Simulation summary

r²SCAN predicts that Nb2CuSr3O9 (C2/m, monoclinic) (remark: has imaginary modes; without LO-TO splitting) has a highest zone-center phonon of 841 cm-1. r²SCAN gives CaCr2O7 (P21) (remark: without LO-TO splitting) a highest zone-center phonon of 1068 cm-1. r2SCAN+rVV10 gives hexagonal BiNa3 (P63/mmc, hexagonal) (remark: without LO-TO splitting) a highest zone-center phonon of 196 cm-1. r²SCAN predicts that AlAgBaF6 (P312, trigonal) (remark: has imaginary modes; without LO-TO splitting) has a highest zone-center phonon of 558 cm-1. r2SCAN+rVV10 gives TlAuCl4 (C2/c) (remark: without LO-TO splitting) a highest zone-center phonon of 354 cm-1. r2SCAN+U predicts that Ni2MnSnO6 (R3) (remark: without LO-TO splitting) has a highest zone-center phonon of 690 cm-1. r²SCAN predicts that SrSiO3 (P-1, triclinic) (remark: without LO-TO splitting) has a highest zone-center phonon of 1036 cm-1. r²SCAN gives ZrHfO4 (P-4m2, tetragonal) (remark: without LO-TO splitting) a highest zone-center phonon of 660 cm-1. r²SCAN gives Ti2CaSrN4 (P4mm, tetragonal) (remark: without LO-TO splitting) a highest zone-center phonon of 836 cm-1. r²SCAN gives PbTlCs (Cm, monoclinic) (remark: without LO-TO splitting) a highest zone-center phonon of 110 cm-1. r²SCAN predicts that Hf2TiPd4Sb4 (I-42m) (remark: without LO-TO splitting) has a highest zone-center phonon of 232 cm-1. r²SCAN gives Y2O6Se (I41/acd, tetragonal) (remark: without LO-TO splitting) a highest zone-center phonon of 923 cm-1. r²SCAN gives Ba2GeO2S2 (P21/m) (remark: without LO-TO splitting) a highest zone-center phonon of 700 cm-1. r²SCAN predicts that NbZrO4 (I41md, tetragonal) (remark: has imaginary modes; without LO-TO splitting) has a highest zone-center phonon of 709 cm-1. r²SCAN predicts that La5Cu5O13 (P4/m) (remark: has imaginary modes; without LO-TO splitting) has a highest zone-center phonon of 606 cm-1. r²SCAN predicts that CuBa4Sb3O12 (Im-3m, cubic) (remark: without LO-TO splitting) has a highest zone-center phonon of 629 cm-1. r2SCAN+U gives BiVO5P (P-1, triclinic) (remark: without LO-TO splitting) a highest zone-center phonon of 1069 cm-1. PBEsol+U predicts that Mo2Y2O7 (I41/a, tetragonal) (remark: without LO-TO splitting) has a highest zone-center phonon of 736 cm-1. r2SCAN+U gives ilmenite-type MnMgO3 (remark: without LO-TO splitting) a highest zone-center phonon of 689 cm-1. r²SCAN predicts that CuMnLa2As2O2 (P-4m2, tetragonal) (remark: without LO-TO splitting) has a highest zone-center phonon of 423 cm-1. r2SCAN+U gives jarosite-type KFe3Se2O14H6 (remark: without LO-TO splitting) a highest zone-center phonon of 3581 cm-1. r2SCAN+U gives MnCaP2O7 (P-1, triclinic) (remark: without LO-TO splitting) a highest zone-center phonon of 1171 cm-1. r²SCAN predicts that Ir7Sc4Si6 (Im-3m, cubic) (remark: without LO-TO splitting) has a highest zone-center phonon of 399 cm-1. r²SCAN gives IrSbP (P21/c) (remark: without LO-TO splitting) a highest zone-center phonon of 461 cm-1. r²SCAN predicts that NaFeAs (P4/nmm) (remark: without LO-TO splitting) has a highest zone-center phonon of 257 cm-1. Measurements on NaFeAs (P4/nmm) find a highest zone-centre phonon of 281 cm⁻¹ (single crystal, polarised Raman scattering). r²SCAN predicts that ZrNa2Se3 (C2/m, monoclinic) (remark: without LO-TO splitting) has a highest zone-center phonon of 241 cm-1. r²SCAN gives Ti5S8 (C2/m, monoclinic) (remark: without LO-TO splitting) a highest zone-center phonon of 404 cm-1. r²SCAN gives Cu2O (Imma, orthorhombic) (remark: has imaginary modes; without LO-TO splitting) a highest zone-center phonon of 673 cm-1. In the lab, Cu2O (Pn-3m) shows a highest zone-centre phonon of 79 meV (Γ4- (Γ15-) mode). r2SCAN+U predicts that ZrMn2F8 (I-4, tetragonal) (remark: without LO-TO splitting) has a highest zone-center phonon of 596 cm-1. r²SCAN gives Zn3MgSe4 (P-43m, cubic) (remark: without LO-TO splitting) a highest zone-center phonon of 301 cm-1. r2SCAN+U predicts that alpha-CrPO4-type SrCo2FeP3O12 (remark: without LO-TO splitting) has a highest zone-center phonon of 1106 cm-1. r2SCAN+U gives MnYGeO5 (P-1, triclinic) (remark: without LO-TO splitting) a highest zone-center phonon of 808 cm-1.